compound  space group  case  functional  remark  result  expt.
cadmium magnesium zinc sulfide CdMgZnS3  Pm  -  PET-OMAD-S (machine-learned potential)  -  bulk modulus 63 GPa  -
intermetallic Fe4PtPd2Ni3  P4mm  Co at the Fe position (site 4 of 4), with 25% cobalt  r²SCAN  -  density of states within about 0.4 eV of the Fermi level 0.788 states/eV per atom; spin polarisation near the Fermi level -57.72 %; net spin moment of the cell 14.13 μB; largest spin moment on one atom 3.187 μB  -
magnesium cadmium zinc selenide MgCd6ZnSe8  P-42m  Sb at the Se position (next to 3 Cd and 1 Mg), 1 out of 16  GGA-PBEsol  doubtful  net spin moment of the cell 0.333 μB; largest spin moment on one atom 0.097 μB  -
europium palladium phosphide EuPdP  P63/mmc  -  r²SCAN  -  calculated band gap 0.0 eV  -
InAlGaP2As  C2  -  r²SCAN+SOC  -  formation energy -0.5 eV/atom  -
orthorhombic ruthenium diboride(100) surface  -  18.5 Å thick  r²SCAN  -  work function 5.0 eV  -
AlTiSiN(11-20) surface  P63mc  4.2 Å thick  HSE  doubtful: it includes the strain energy of another functional's geometry  surface energy 0.8 J/m2  -
Ag2V3S6Se  P31m  -  r²SCAN  -  lattice constant a 5.517 Å; lattice constant c 7.847 Å  -
intermetallic ZrNi4Ga  F-43m  Pb at the Ga position, 1 out of 4  GGA-PBEsol  -  density of states within about 0.4 eV of the Fermi level 0.845 states/eV per atom  -
barium mercury tin sulfide BaHgSnS4  Ama2  Cs at the Ba position, 1 out of 4  OFR2  -  calculated widest gap near the Fermi level 2.037 eV; calculated gap between filled and empty levels 0.000 eV  undoped BaHgSnS4 (Ama2): band gap 2.77 eV (powder)
Sr2O5I(001) surface  C2  5.6 Å thick  BEEF-vdW  -  density of states within about 0.2 eV of the Fermi level 0.569 states/eV per atom  -
HfZr7C4N  R3m  -  HSE  -  calculated band gap 0.0 eV  -
barium zinc selenide BaZnSe2  P42/m  In at the Zn position, 1 out of 8  GGA-PBEsol  -  substitution energy 1.7 eV  -
strontium zinc fluoride SrZn2F6  C2/m  (010)-oriented surface, 4.0 Å thick  HISS  -  calculated band gap 7.8 eV  -
intermetallic Zr3Co2Ga4  C2/m  -  GGA-PBEsol  -  elastic Debye temperature 399.6 K  -
La6IrCoPt2  R3  neutral Pt interstitial, 30-atom cell, from the pure elements  HSE  doubtful: it includes the strain energy of another functional's geometry  formation energy -2.0 eV  -
Ge7SbSi16  C2/m  near configuration  r²SCAN+SOC  -  calculated gap between filled and empty levels 0.000 eV  -
PdTeO3  P21/m  H at the O position (3-fold site), 1 out of 18  r²SCAN+rVV10  -  net spin moment of the cell 1 μB; largest spin moment on one atom 0.293 μB  -
RhPtAg  P4/nmm  -  vdW-DF3-opt1  -  density of states within about 0.4 eV of the Fermi level 0.971 states/eV per atom  -
intermetallic BaScSn(100) surface  P4/nmm  7.4 Å thick  HSE  doubtful: it includes the strain energy of another functional's geometry  surface energy 0.8 J/m2  -
mercury zinc sulfide HgZn2S3  Cmc21  (110)-oriented surface, 7.6 Å thick  r²SCAN+D4  -  ionization potential 6.3 eV  -
intermetallic CoPt3  I4/mmm  -  WC  -  density of states within about 0.2 eV of the Fermi level 1.310 states/eV per atom; mean Fermi velocity 3.073 10⁵ m/s; spin polarisation near the Fermi level -24.54 %; largest spin moment on one atom 1.952 μB  CoPt3 (Cu3Au type, Pm-3m): ordered moment 1.64 μB (for Co, atomically ordered)
intermetallic Co4Ni3  Immm  -  GGA-PBEsol  -  longitudinal speed of sound in a polycrystal 6.491 km/s; transverse speed of sound in a polycrystal 3.557 km/s; elastic Debye temperature 541.0 K  -
titanium cobalt germanide Ti4CoGe3  I4/mcm  -  GGA-PBEsol  -  volume 15 Å³/atom  -